Simulation summary

GdLa$_{15}$O$_{24}$ (space group C2, No. 5), (110) surface plane, terminated by LaO$_2$ over O, from the bulk band edges by r2SCAN -> ionization energy 4.4 eV
NiZnAgF$_6$ (space group C2/c, No. 15), (010) surface plane, terminated by Zn over 2 F and NiF$_2$ by r²SCAN+U -> half the trace of the surface stress tensor (tensile positive) -0.1 N/m
langasite-type Zn$_3$La$_3$Ge$_2$SbO$_{14}$, (10$\bar{1}$0) surface plane, terminated by O over La, from the bulk band edges by HSE06 -> EA 2.2 eV
Pt$_2$Bi$_2$O$_7$ (space group Fd$\bar{3}$m, No. 227), H$_\text{i}$ defect by r²SCAN with HSE06 band edges -> charge-state transition level (1+/0) referenced to the VBM 1.59 eV, charge-state transition level (1+/0) under the CBM 0.50 eV
α-Al$_2$O$_3$ (space group R$\bar{3}$c, No. 167), N$_\text{O}$–Zn$_\text{Al}$ center by PBE0 (remark: N_O–Zn_Al(+4) may not be converged) -> pair binding energy (energy cost of separating the pair) for (N$_\text{O}$-Zn$_\text{Al}$)$^{4+}$ formed from N$_\text{O}^{3+}$ + Zn$_\text{Al}^{1+}$ 1.69 eV
GaInCu$_2$Te$_2$Se$_2$ (space group C2, No. 5), (11$\bar{1}$) surface plane, terminated by Cu over Te, from the bulk band edges by r²SCAN+rVV10 -> EA 4.5 eV
L21 VFe$_2$Si, (110) surface plane, terminated by VFe2Si over VFe2Si by r2SCAN -> half the trace of the surface stress tensor (tensile positive) 1.9 N/m
Dy$_2$OS$_2$ (space group P2$_1$/c, No. 14), V$_\text{S}$ defect, Wyckoff position 4e at (0.42, 0.22, 0.47) by r²SCAN with HSE06 band edges (remark: further charges may be stable) -> ZPL energy for hole capture by the +1 charge state 2.12 eV, lattice reorganization energy λ (h⁺ capture, initial q = +1) 0.62 eV, ⟨ħω⟩ (h⁺ capture, initial q = +1) 27 meV, lower limit of the Huang-Rhys parameter for hole capture at q = +1 22.7, classical hole capture barrier (q = +1) 0.91 eV, emission maximum assuming radiative hole capture by a center of charge +1 1.50 eV
YAB (YAl$_3$B$_4$O$_{12}$) (space group R32, No. 155), (10$\bar{1}$1) surface plane, terminated by O over O and B, from the bulk band edges by r2SCAN -> ionization energy 7.7 eV
Ga4Sb3As (space group I-42m), (101) surface, ending in half a plane of As over Ga by r²SCAN+rVV10 -> half the trace of the surface stress tensor (tensile positive) 1.5 N/m
LiCaTmF6 (space group P42nm), Ca on Tm's site, in the growth that favours it most by r²SCAN with HSE06 band edges (remark: further charges may be stable) -> formation energy (charge 0, Fermi level at VBM) 0.48 eV, formation energy (charge -1, Fermi level at VBM) 3.45 eV
Ta$_3$YN$_6$ (space group P2$_1$/m, No. 11), V$_\text{Ta}^{0}$ defect, 2e site (0.48, 0.25, 0.33), under Ta-rich conditions by r2SCAN -> formation energy before relaxation 13.11 eV
TaCu$_2$AgSe$_4$ (space group P$\bar{4}$2m, No. 111), V$_\text{Se}$ defect by DD-RSH-CAM -> charge-state transition level (1+/0) referenced to the VBM 0.22 eV, charge-state transition level (1+/0) under the CBM 2.59 eV, charge-state transition level (0/1-) referenced to the VBM 2.71 eV, charge-state transition level (0/1-) under the CBM 0.10 eV
CuLiCO$_3$ (space group P2$_1$/c, No. 14), H$_\text{i}$ defect by r²SCAN with HSE06 band edges -> ZPL energy for hole capture by the -1 charge state 2.02 eV, lattice reorganization energy λ (h⁺ capture, initial q = -1) 1.07 eV, emission maximum assuming radiative hole capture by a center of charge -1 0.95 eV, FWHM at 300 K of the luminescence from hole capture by a centre of charge -1 0.59 eV
Zn4Te3Se (space group P-43m), Co on Zn's site, in the growth that favours it most by r²SCAN+rVV10 with HSE06 band edges -> formation energy (charge +1, Fermi level at VBM) 0.92 eV, formation energy (charge 0, Fermi level at VBM) 0.40 eV, formation energy (charge -1, Fermi level at VBM) 1.81 eV
carlfriesite (CaTe$_3$O$_8$), C$_\text{O}$ defect, 8f site at (0.1, 0.24, 0.12), most favorable growth conditions for the defect by r²SCAN with HSE06 band edges -> formation energy with the Fermi level at midgap 6.57 eV
Al1.5Co0.5O3 (space group R-3c), random alloy by r2SCAN -> mixing energy 17.6 meV atom⁻¹, symmetric Margules parameter W 0.235 eV per shared site, calculated density 4.61 g/cm³, unit-cell volume increase over the Vegard value 0.3 %
BiAgO$_2$ (space group P2$_1$/m, No. 11) by r²SCAN+rVV10 -> exfoliation energy normalised by in-plane area 35.2 meV/Å^2, energy cost per atom of exfoliating a layer 101 meV atom⁻¹, monolayer IP 5.02 eV
ilmenite-type TiZnO$_3$ (space group R$\bar{3}$, No. 148), Cl$_\text{O}$ defect by HSE06 (remark: further charges may be stable) -> FWHM at 300 K of the luminescence from hole capture by a centre of charge 0 0.67 eV
Mo0.75V0.25O2 (space group P42/mnm), random alloy by r²SCAN+U -> mixing energy 9.5 meV atom⁻¹, symmetric Margules parameter W 0.152 eV per shared site, net spin magnetic moment per atom 0.58 μB/atom, calculated density 5.80 g/cm³, unit-cell volume increase over the Vegard value 0.1 %
double perovskite WCuSr$_2$O$_6$, (112) surface plane, terminated by a half layer of O over O, from the bulk band edges by r2SCAN -> ionization energy 5.8 eV
Ta$_3$Te$_2$ (space group I4/mmm, No. 139), (001) surface plane, terminated by Te over Ta by r²SCAN+rVV10 -> work function φ 3.8 eV
BiBO3 (space group P21/c), interstitial O by DD-RSH-CAM (remark: further charges may be stable) -> charge-state transition level (0/2-) referenced to the VBM 1.93 eV, charge-state transition level (0/2-) under the CBM 3.45 eV
BiGd$_6$O$_{12}$ (space group R$\bar{3}$, No. 148), (0001) surface plane, terminated by 3 O over 3 O and 3 Gd by r2SCAN -> O surface-atom displacement along the outward normal, referenced to the slab center -0.11 Å
Au$_3$SrBa$_7$ (space group P3m1, No. 156) by r²SCAN+rVV10 -> monolayer thickness excluding van der Waals radii 3.50 Å, lattice strain on going from bulk to free-standing monolayer 1.7 %, basal spacing of the crystal 7.49 Å, minimum interlayer atom–atom distance 4.69 Å
Ni3N (space group P6322), neutral N vacancy, N-rich by r2SCAN -> formation energy before relaxation 1.06 eV, change in net magnetisation 0.0 μB
In$_3$ZnPd$_2$La$_3$ (space group P$\bar{6}$2m, No. 189), (10$\bar{1}$0) surface plane, terminated by a half layer of LaZnIn over In by r2SCAN -> In surface-atom displacement along the outward normal, referenced to the slab center 0.02 Å, Zn surface-atom displacement along the outward normal, referenced to the slab center -0.26 Å, La surface-atom displacement along the outward normal, referenced to the slab center -0.18 Å
Cu$_3$PSe$_2$S$_2$ (space group Pmn2$_1$, No. 31), V$_\text{Cu}$ defect, Wyckoff position 2a at (0, 0.17, 0), chemical potentials most favourable to the defect by r²SCAN with HSE06 band edges -> formation energy (charge 0, Fermi level at VBM) 0.19 eV, formation energy (charge -1, Fermi level at VBM) 0.25 eV
ZrTe$_5$ (space group Cm, No. 8) by r²SCAN+rVV10 -> monolayer thickness excluding van der Waals radii 4.08 Å, basal spacing of the crystal 7.07 Å, minimum interlayer atom–atom distance 4.01 Å
RuSi$_{1-x}$Ge$_x$ (x = 0.5) (space group P2$_1$3, No. 198), random-alloy phase by HSE06 -> theoretical energy gap 0.7 eV [experiment: undoped RuSi0.5Ge0.5 (alloy, P213): band gap = 0.2 eV (electrical transport)]
IrMg$_6$ (space group Cmcm, No. 63), (110) surface plane, terminated by Mg over 2 Mg by r2SCAN -> work function φ 3.5 eV
m-ZrO$_2$, Si$_\text{Zr}$–Ti$_\text{Zr}$ center by HSE06 (remark: the host may rearrange around Si_Zr–Ti_Zr(+3); another spin is within 0.1 eV) -> total spin moment for q = +3 3 μB